BaSrScNbO₆ (P4/nmm) by HSE06 → theoretical smallest valence-to-conduction band gap at the same k-point 1.917 eV
SrLaGaO4 (I4mm), +1.5% biaxial strain in the (110) plane, other dimensions held by HSE06@PBE → theoretical smallest valence-to-conduction band gap at the same k-point 5.443 eV
YScO₃ (R-3c) by LDA → theoretical smallest valence-to-conduction band gap at the same k-point 3.665 eV
pseudobrookite-type MgTi₂O₅ by r²SCAN → theoretical smallest valence-to-conduction band gap at the same k-point 3.387 eV [expt.: band gap 3.6 eV (298 K)]
beta′-MoO3 (P21/c) by PBE → theoretical smallest valence-to-conduction band gap at the same k-point 1.389 eV [expt.: MoO3 (orthorhombic alpha-MoO3, Pnma): smallest direct gap 3.2 eV (nanostructure, diffuse reflectance spectroscopy)]
GaAlO₃ (Cm), uniaxial [001] strain of +0.8% by PBEsol → theoretical smallest valence-to-conduction band gap at the same k-point 3.266 eV [expt.: GaAlO3 (alloy, R-3c): band gap 6.45 eV (film, XPS energy-loss onset)]
ordered Cd₀.₅Zn₀.₅S (P-4m2), (001) plane strained biaxially by +0.75% by HSE06@PBE → theoretical smallest valence-to-conduction band gap at the same k-point 2.517 eV
ordered YTa₀.₅Nb₀.₅O₄ (C222), uniaxial [001] strain of +2.4% by PBE → theoretical smallest valence-to-conduction band gap at the same k-point 2.091 eV
ordered Ge₀.₇₅Si₀.₂₅ (P6₃mc), +1.5% shear, axes [0001] and [1-100] by PW91 → theoretical smallest valence-to-conduction band gap at the same k-point 0.200 eV
Sc₄InAl₂N₇ (R3m), uniaxial [1-100] strain of -0.75% by PBE → theoretical smallest valence-to-conduction band gap at the same k-point 1.621 eV
TiSi₂O₆ (C222) by LDA → theoretical smallest valence-to-conduction band gap at the same k-point 4.326 eV
antifluorite Li₂S, (001) plane strained biaxially by -1% by GW (G0W0@PBE) → theoretical smallest valence-to-conduction band gap at the same k-point 6.138 eV
4H-ZnS by r²SCAN → theoretical smallest valence-to-conduction band gap at the same k-point 2.750 eV [expt.: band gap 3.85 eV (4H)]
SrSnO2 (R3m) by GW (G0W0@PBE) → theoretical smallest valence-to-conduction band gap at the same k-point 3.181 eV
CsCaH₃ (Pm-3m), (111) plane strained biaxially by +1% by HSE06@PBE → theoretical smallest valence-to-conduction band gap at the same k-point 4.224 eV
Ca₂SrP₂O₈ (R-3m), uniaxial [0001] strain of +1.2% by vdW-DF-cx → theoretical smallest valence-to-conduction band gap at the same k-point 5.465 eV
ZrRuN2 (R-3m), +1.2% shear strain between [0001] and [1-100] by HSE06@PBE → theoretical smallest valence-to-conduction band gap at the same k-point 1.857 eV
CdZnSSe (Pmm2) by AM05 → theoretical smallest valence-to-conduction band gap at the same k-point 0.953 eV [expt.: Cd0.5Zn0.5S0.5Se0.5 (wurtzite, P63mc): band gap 2.45 eV (film, 300 K, optical transmission)]
rhombohedral Bi₂Se₃ (R-3m) by PBE+D3(BJ) → theoretical smallest valence-to-conduction band gap at the same k-point 0.157 eV [expt.: band gap 0.27 eV (tetradymite, 298 K)]
ordered In₀.₅Ga₀.₅Se (R3m) by PBEsol → theoretical smallest valence-to-conduction band gap at the same k-point 0.253 eV
8H-SiC, (10-10) plane strained biaxially by -0.8% by GFN1-xTB (tight binding) → theoretical smallest valence-to-conduction band gap at the same k-point 2.843 eV [expt.: unstrained SiC (cubic, F-43m): smallest direct gap 6.0 eV (300 K)]
2H-WSe2 (P63/mmc), +4.5% shear strain between [1-100] and [0001] by GW (G0W0@PBE) → theoretical smallest valence-to-conduction band gap at the same k-point 2.026 eV [expt.: unstrained WSe2 (2H, P63/mmc): smallest direct gap 1.73 eV]
γ-In₂Se₃ by r2SCAN+rVV10 → theoretical smallest valence-to-conduction band gap at the same k-point 1.484 eV [expt.: band gap 1.81 eV (γ)]
AlTaO₄ (C2/c), (001) plane strained biaxially by +1.5% by HSE06@PBE → theoretical smallest valence-to-conduction band gap at the same k-point 5.394 eV
In2Ga4Se3S3, sheet, +6% uniaxial strain along a shortest lattice vector, other dimensions held by PBE → theoretical smallest valence-to-conduction band gap at the same k-point 1.575 eV
alpha-Ga₄GeO₈ by PBEsol → theoretical smallest valence-to-conduction band gap at the same k-point 2.272 eV
SrZnAsF (P4/nmm), lattice parameters set to SrZnPF values by PBE+D4 → theoretical smallest valence-to-conduction band gap at the same k-point 0.819 eV
ordered Na₀.₅Li₀.₅PF₆ (R-3m), lattice parameters set to NaLiSb₂F₁₂ values by GLLB-SC → theoretical smallest valence-to-conduction band gap at the same k-point 12.54 eV
ordered Hg₀.₅Zn₀.₅S₀.₈₇₅Se₀.₁₂₅ (P3m1), uniaxial [0001] strain of -4.5% by r2SCAN+D4 → theoretical smallest valence-to-conduction band gap at the same k-point 0.623 eV
Pb₃SnTe₄ (P4/mmm), (001) plane strained biaxially by +1.2% by PBE → theoretical smallest valence-to-conduction band gap at the same k-point 0.472 eV
RuSe₂ (Pnnm), uniaxial [010] strain of -2.4% by PBE0 → theoretical smallest valence-to-conduction band gap at the same k-point 2.646 eV
CO₂ (C2/c) by GW (G0W0@PBE) → theoretical smallest valence-to-conduction band gap at the same k-point 10.25 eV